{"compound": "PdIrLa3", "space_group": "C2/m", "method": "r2SCAN", "unscreened plasma energy of free electrons [eV]": 2.51, "least unscreened plasma energy over polarisations [eV]": 2.27, "lowest plasmon [eV]": 10.60, "plasmonic quality −ε1/ε2 at 633 nm": 0.08, "sunlight absorbed by an opaque piece [%]": 47, "daylight through a 10 nm film [%]": 37}
{"compound": "Pt2Pd3Fe3", "space_group": "Pmmm", "method": "r2SCAN", "electrons per atom (filled shells, Fe 3d)": 6.5, "band centre from the Fermi level (filled shells, Fe 3d) [eV]": -3.58, "electrons per atom (filled shells, Pd 4d)": 9.3, "band centre from the Fermi level (filled shells, Pd 4d) [eV]": -3.28, "electrons per atom (filled shells, Pt 5d)": 9.1, "band centre from the Fermi level (filled shells, Pt 5d) [eV]": -3.50}
{"compound": "VNb3Mn2O12", "space_group": "Pc", "method": "r2SCAN+U shifted to the HSE06 gap", "refractive index at 589 nm (at 12° from c)": 2.46, "refractive index at 589 nm (at 12° from a)": 2.57, "refractive index at 589 nm (along b)": 2.65}
{"compound": "Mo2Sr5P7", "space_group": "P-1", "method": "r2SCAN+rVV10", "formation energy [eV per atom]": -1.01}
{"compound": "Al2Au3Pd2", "space_group": "C2/m", "method": "r2SCAN", "nearest neighbours (Pd–Al) [Å]": 2.61, "nearest neighbours (Au–Al) [Å]": 2.66}
{"compound": "Bi4Cd2YbSr", "space_group": "I4mm", "method": "r2SCAN+rVV10", "resistivity times mean free path along worst axis [×10⁻¹⁶ Ω m²]": 97.9}
{"compound": "Zr2BiP", "space_group": "P63/mmc", "method": "r2SCAN", "permittivity at 633 nm (ε1)": 5.7, "permittivity at 633 nm (ε2)": 18}
{"compound": "InTe (indium monotelluride)", "space_group": "P6_3/mmc", "method": "r2SCAN+rVV10", "hole mass (in the ab plane) [m_e]": 1.1, "hole mass (along c) [m_e]": 0.10, "lab value": "InTe (I4/mcm): hole mass = 0.2 m_e (in the basal plane, ARPES), hole mass = 2 m_e (along c, ARPES)"}